Simulation summary

HSE06 hybrid DFT gives ordered Si0.5Ge0.1Sn0.4 in I-4m2 (at p = 8 GPa) a volume of 24 Å³/atom.
OFR2 predicts that NbMoY2Si2 in P-4m2 (remark: doubtful) has a volume of 20 Å³/atom.
DFT (PBEsol) predicts that MgCdZn2S4 in Cm (+1.6% biaxial strain in the (001) plane) has a volume of 22 Å³/atom.
r2SCAN meta-GGA predicts that Hg2Mn2STe3 in R3m has a volume of 31 Å³/atom.
HSE06 hybrid DFT gives Al2Ga2As3Sb in C2 a volume of 24 Å³/atom.
r2SCAN meta-GGA predicts that Al3Ti2Hf2 in P6/mmm has a volume of 18 Å³/atom.
r2SCAN meta-GGA predicts that ordered Zr0.5Ti0.5Si in Amm2 has a volume of 16 Å³/atom.
DFT-LDA gives SrMg2AuGa in I4mm a volume of 23 Å³/atom.
HISS+SOC predicts that Mo2W2Si7Ge in I4mm has a volume of 13 Å³/atom.
PET-OMAD-S (machine-learned potential) gives CuLaSi3 in Fmm2 a volume of 17 Å³/atom.
DFT (PBEsol) predicts that Rb2VCl3F in Immm (remark: not the ground state) has a volume of 24 Å³/atom.
MS1 predicts that ordered Sn0.3Si0.7 in I-4m2 (-0.5% biaxial strain parallel to (001)) has a volume of 24 Å³/atom.
PET-OMAD-S (machine-learned potential) gives Bi2Ba2S5 in C2/m a volume of 30 Å³/atom.
HSE06 hybrid DFT gives ZnLiBa4 in P4/mmm a volume of 48 Å³/atom.
WC gives Ti2BaCaO6 in Amm2 a volume of 12 Å³/atom.
vdW-DF2 gives Pd5NiV2 in I4/mmm a volume of 16 Å³/atom.
r2SCAN+D3(BJ) predicts that LiLa2AuO2Te2 in P-4m2 has a volume of 21 Å³/atom.
Experimentally, Ir (Fm-3m) has a volume of 14.15 Å³/atom (diffraction). GFN1-xTB (tight binding) gives Ir in R-3m a volume of 15 Å³/atom.
DFT (PBEsol) predicts that SnCdMgSe3 in Cm has a volume of 23 Å³/atom.
DFT (PBEsol) gives Lu4PbBaO8 in Amm2 (-3% biaxial strain parallel to (001)) a volume of 14 Å³/atom.
HSE06 hybrid DFT predicts that SrThI6 in R-3 has a volume of 49 Å³/atom.
DFT (PBEsol) gives Zn2Pd in P4/mmm a volume of 17 Å³/atom.
vdW-DF2 gives W2TaN3 in P31m a volume of 13 Å³/atom.
AM05 predicts that Cd4RbP2As in P4/mmm has a volume of 26 Å³/atom.
vdW-DF-C09 gives Sr2CsSbO in P4/mmm a volume of 29 Å³/atom.
mBEEF gives AuLiH2 in R-3m (uniaxial [0001] strain of +3%) a volume of 11 Å³/atom.
MACE-MPA-0+D3(BJ) (machine-learned potential) predicts that SnCdSiO5 in C2/c (uniaxial [001] strain of -2.4%) has a volume of 12 Å³/atom.
PBEsol+D3 gives Sr2AsCl in R-3m (+2% biaxial strain in the (0001) plane) a volume of 30 Å³/atom.
DFT-LDA gives Rh2YCa in P4/mmm a volume of 19 Å³/atom.
DFT (PBEsol) predicts that ordered Ta0.5Nb0.5As in Pc has a volume of 17 Å³/atom.
DFT (PBEsol) predicts that Mg2ZnN2 in I4/mmm (at 4 GPa) has a volume of 11 Å³/atom.
r2SCAN meta-GGA predicts that ilmenite SnCdO3 in R-3 (+1.2% biaxial strain parallel to (10-10)) has a volume of 13 Å³/atom.